How well do first-principles methods describe CaZn5 (P6/mmm)?

Melting point. Calculations give 974.1 K with GGA-PBEsol. In the lab it is 968 K and 680 °C, or 953 K (hexagonal).

Lattice constant c. Calculations give 4.146 Å with GGA-PBEsol and 4.222 Å with GGA-PBE. In the lab it is 4.22 Å (Zn5Ca type), 4.191 Å (CaZn5 type), 4.199 Å (CaCu5 type) and 4.183 Å.

Lattice constant a. Calculations give 5.409 Å with GGA-PBE and 5.293 Å with GGA-PBEsol. Measurements give 5.4 Å (Zn5Ca type) and 5.39 Å (D2d).

Formation energy. Calculations give -0.231 eV/atom with GGA-PBEsol, -0.248 eV/atom with PET-OMAD-S (machine-learned potential), -0.288 eV/atom with PET-MAD-S 1.6 (machine-learned potential), -0.241 eV/atom with SevenNet-0 (machine-learned potential), -0.223 eV/atom with GGA-PBE, -0.253 eV/atom with DFT-LDA, -0.266 eV/atom with r²SCAN, -0.231 eV/atom with MACE-MPA-0 (machine-learned potential), -0.235 eV/atom with PBEsol+D3(BJ), -0.238 eV/atom with SevenNet-l3i5 (machine-learned potential), -0.295 eV/atom with optB88-vdW, -0.26 eV/atom with r2SCAN+rVV10, -0.224 eV/atom with PET-OMat-S (machine-learned potential) and -0.228 eV/atom with RPBE. Measurements give -138.1 kJ/mol, or -0.2386 eV/atom (formation enthalpy, ξ) and -33 kcal/mol, or -0.239 eV/atom (formation enthalpy, hexagonal, 298 K).